[PBEsol] GeSSe (Cc): energy relative to the I212121 ordering = -0.105 meV per atom
[revPBE+D3(BJ)] MgGeO3 (P4mm), at 0.5 GPa: me* = 0.25 mₑ
[PBEsol] alpha-cristobalite GeO2 (P41212), +0.5% uniaxial strain along [110]: lattice constant a = 4.989 Å, cell parameter along the c axis = 7.179 Å, crystal density = 3.889 g/cc, mean distance to the closest neighbouring atom = 1.753 Å, shortest Ge–neighbor distance in the first coordination shell = 1.753 Å, longest Ge bond length in the first coordination shell = 1.756 Å; vs experimental value: unstrained GeO2 (α, tetragonal, P42/mnm): density = 6.239 g/cm³ (293 K); unstrained GeO2 (α-cristobalite type, P41212): a = 4.99, c = 7.06 Å
[PET-MAD-S 1.6 (machine-learned potential)] Si7C (P3m1), uniaxial strain ∥ [11-20]: +1.6%, transverse dimensions constant: elastic strain energy = 2.388 meV per atom, axial stress under uniaxial loading (tensile positive) = 2.682 GPa
[SevenNet-l3i5 (machine-learned potential)] CuZnS2 (P-4m2), +2% biaxial strain in the (110) plane: cell volume per atom = 19.0 Å³ per atom
[r2SCAN] PbHgSeTe (Pmm2) (remark: doubtful: the gap is so narrow that the bands may be crossed or inverted): computed lowest direct bandgap = 1.159 eV
[PBE] SnZn3S4 (P4/mmm): computed bandgap energy = 0.00 eV
[r2SCAN] MnCo7 (P4/mmm): mean density of states in a window of roughly ±0.2 eV centred on EF = 0.686 states/eV per atom, spin polarization near the Fermi level = -52.63 %, maximum atom-resolved spin moment = 3.027 Bohr magnetons
[PBEsol] Sc7Cl10 (C2/m): shortest Sc–neighbor distance in the first coordination shell = 2.420 Å, longest Sc bond length in the first coordination shell = 2.660 Å
[PBEsol] ScBP2 (C2/m): cell volume per atom = 14.4 Å³ per atom
[SevenNet-l3i5 (machine-learned potential)] AgPbAs (P4_2/mmc), at 3 GPa: lowest zone-centre optic mode frequency (negative when imaginary) = -50.36 cm^-1
[MEAM (force field)] CoCu (P6_3/mmc) (remark: without LO-TO splitting): highest phonon wavenumber at q = 0 (without LO–TO splitting) = 229 cm^-1
[MACE-MPA-0 (machine-learned potential)] FePtPdNi (Pmm2), (001)-plane biaxial strain: +2.4%: elastic strain energy = 11.30 meV per atom, mean in-plane stress σ∥ (positive = tensile) = 5.166 GPa
[PBE] ordered Al0.5Ga0.5 (P4/mmm), at 8 GPa: cell volume per atom = 15.9 Å³ per atom
[PBE+D3(BJ)] ordered AgGaS0.5Se1.5 (P3m1), at the lattice parameters of In2Ga2SSe3: mean distance to the closest neighbouring atom = 2.454 Å, average distance from the Ag site to its 4 nearest neighbors = 2.427 Å
[PBE] alpha-Sn (Fd-3m), +1.6% uniaxial deformation along [001]: mean density of states in a window of roughly ±0.2 eV centred on EF = 0.090 states/eV per atom
[MACE-MPA-0 (machine-learned potential)] Co3NiSi8 (C2/m), -1% biaxial strain in the (001) plane: elastic strain energy = 2.022 meV per atom, mean in-plane stress σ∥ (positive = tensile) = -2.511 GPa
[PBEsol] ZrSeTe, 2D sheet, +1% in-plane uniaxial strain perpendicular to the shortest lattice vector: mean density of states in a window of roughly ±0.2 eV centred on EF = 0.261 states/eV per atom, elastic strain energy = 0.213 meV per atom, uniaxial stress as force per unit width (positive for tension) = 0.424 N/m
[PBEsol] Ga2AlAs2Sb (P3m1): lowest zone-centre optic mode frequency (negative when imaginary) = 44.18 cm^-1
[MS2] SrMgCl4 (R-3m) (remark: doubtful: it includes the strain energy of another functional's geometry): E_form = -2.17 eV per atom
[HSEsol] YGaAl2N4 (Pm), at the lattice parameters of InGaAl2N4: computed lowest direct bandgap = 4.239 eV
[PET-OMAD-S (machine-learned potential)] InAlPAs (P3m1), -0.8% biaxial strain in the (0001) plane (remark: without LO-TO splitting): highest phonon wavenumber at q = 0 (without LO–TO splitting) = 388 cm^-1
[PET-OMat-S (machine-learned potential)] Sn3Ge2Pb (P3m1): E_form = 0.16 eV per atom
[PBE] NbN (I4_1md): cell volume per atom = 11.1 Å³ per atom; vs experimental value: NbN (Fm-3m): volume = 10.57 Å³/atom (diffraction)
[PBE] CaZrMoO6 (P312): me* = 2.01 mₑ
[PBE] LaAgO2 (P-6m2): D(EF) = 0.048 states/eV per atom
[vdW-DF] RuPtO4 (Cmmm): E_form = -0.93 eV per atom
[PBE] La2MnNiO6 (Fm-3m): maximum atom-resolved spin moment = 2.596 Bohr magnetons; vs experimental value: La2MnNiO6 (double perovskite): ordered moment = 3 μB (ceramic, for Mn, neutron diffraction)
[PBEsol] Mg2CdWTe6 (Pmmn): crystal density = 5.843 g/cc, mean distance to the closest neighbouring atom = 2.760 Å, lattice constant a = 8.724 Å, unit-cell parameter b = 8.912 Å, cell parameter along the c axis = 8.118 Å, minimum W–neighbor distance d_min = 2.625 Å
[LDA] CsK2 (P6_3/mmc), (0001)-plane biaxial strain: -1% (remark: doubtful): elastic strain energy = 0.957 meV per atom
[r2SCAN] B2AlAs3 (Imm2): polycrystalline longitudinal elastic wave velocity vl = 6.992 km/s, vt (polycrystal) = 4.304 km/s, Debye temperature from elastic wave velocities = 555.2 K
[PBE+D3(BJ)] WMoS2Se2 (P3m1), -4.5% biaxial strain in the (0001) plane: lowest zone-centre optic mode frequency (negative when imaginary) = 33.83 cm^-1, mean electronic dielectric constant ε∞ = 13.37, static refractive index n(0) averaged over directions = 3.656